Calculated properties

1. GaBP2 (R3m), +2% biaxial strain in the (0001) plane: PBE+D3(BJ) elastic constant C33 263.0 GPa, elastic constant C44 72.52 GPa, E_strain 8.886 meV atom⁻¹, average in-plane stress (σxx + σyy)/2 (tensile > 0) 4.418 GPa, polycrystalline Poisson's ratio ν (Hill average) 0.181
2. cubic lithium fluoride (Fm-3m), at 15 GPa: PET-OMAD-S (machine-learned potential) (remark: without LO-TO splitting) highest-frequency Γ mode without LO–TO splitting 378 cm⁻¹; vs lab value: LiF (Fm-3m) at ambient pressure: highest zone-centre phonon 305.2 cm⁻¹
3. tetragonal KLiTe (P4/nmm): DFT (PBEsol) a-axis length 4.778 Å, lattice constant c 7.653 Å, mass density 3.301 g/cc, mean NN distance 3.058 Å; vs lab value: a = 4.839 Å (Guinier X-ray powder diffraction)
4. delafossite CuAlO2 (R-3m), -2% biaxial strain in the (0001) plane: rigid-ion Morse (force field) E_strain 10.08 meV atom⁻¹, average in-plane stress (σxx + σyy)/2 (tensile > 0) -8.556 GPa
5. cubic lithium antimonide: PET-OMAD-S (machine-learned potential) atomic volume 17.0 Å3/atom; vs lab value: volume 17.64 Å³/atom (diffraction)
6. trigonal Ni2RuGa3 (P-3m1): PET-OMAD-S (machine-learned potential) (remark: doubtful: the cell and its end members may not have kept one structure) mixing enthalpy with respect to Pm-3m RuGa and Pm-3m NiGa 5.226 meV atom⁻¹
7. rock salt magnesium sulfide, +2% [001] uniaxial strain: GW (G₀W₀@PBE) calculated minimum vertical band gap 5.068 eV
8. tetragonal Mg2Ag2SbAs (P-4m2): DFT (PBEsol) calculated electronic band gap 0.00 eV
9. tetragonal cesium bifluoride: DFT (LDA) calculated electronic band gap 6.26 eV
10. rock salt magnesium selenide: PW91 atomic volume 20.8 Å3/atom
11. rhombohedral sodium indate (R-3m), -2.25% [0001] uniaxial strain: DFT (PBEsol) (remark: doubtful) harmonic mean of the directional hole effective masses 1.450 m₀
12. InAlP2 (P-4m2), +2.4% biaxial strain in the (100) plane: GFN1-xTB (tight binding) E_strain 10.30 meV atom⁻¹, average in-plane stress (σxx + σyy)/2 (tensile > 0) 2.865 GPa